Simulation summary

HSE06 run on BaCuBSe₃ (P2₁, No. 4) finished: static relative permittivity = 9.4
r²SCAN, with HSE06's ε∞ run on LaGdO₃ (Pna2₁, No. 33) finished: static relative permittivity = 40.2; vs expt.: LaGdO3 (B-type monoclinic, C2/m): static permittivity = 21.5 (ceramic, 300 K, capacitance measurement)
r²SCAN run on LaGaN₂ (P2₁2₁2₁, No. 19) finished: static relative permittivity = 26.3
r²SCAN run on Ba₉La₂Ti₁₂O₃₆ (Cm, No. 8) finished: static relative permittivity = 90.0
PBEsol run on Ca₇Si₁₆O₃₉ (R3, No. 146) finished: static relative permittivity = 5.3
r²SCAN run on LiSrAsO₄ (P6₃, No. 173) finished: static relative permittivity = 8.4
r²SCAN+U, with HSE06's ε∞ run on BaSr₃Mn₄O₁₂ (P6̄m2, No. 187) finished: static relative permittivity = 28.9
r²SCAN run on SnBrF (P2₁/c, No. 14) finished: static relative permittivity = 17.3
r²SCAN run on Na4Ca(CN2)3 (Im-3m) finished: static relative permittivity = 8.4
r²SCAN+rVV10 run on SrB₂O₄ (Pbcn, No. 60) finished: static relative permittivity = 6.2
r²SCAN+rVV10 run on NaSnBr3 (R3c) finished: static relative permittivity = 20.7
r²SCAN+D4 run on BiAsO₃ (Pna2₁, No. 33) finished: static relative permittivity = 15.6
HSEsol run on CsCuZnTiSe4 (Pc) finished: static relative permittivity = 7.3
r²SCAN run on NaSrCdAlS₄ (Pc, No. 7) finished: static relative permittivity = 11.0
r²SCAN run on PaO₂Br (Cmcm, No. 63) finished: static relative permittivity = 13.7
r²SCAN+D4 run on LiI (I4/mmm, No. 139) finished: static relative permittivity = 16.0; vs expt.: LiI (Fm-3m): static permittivity = 16.85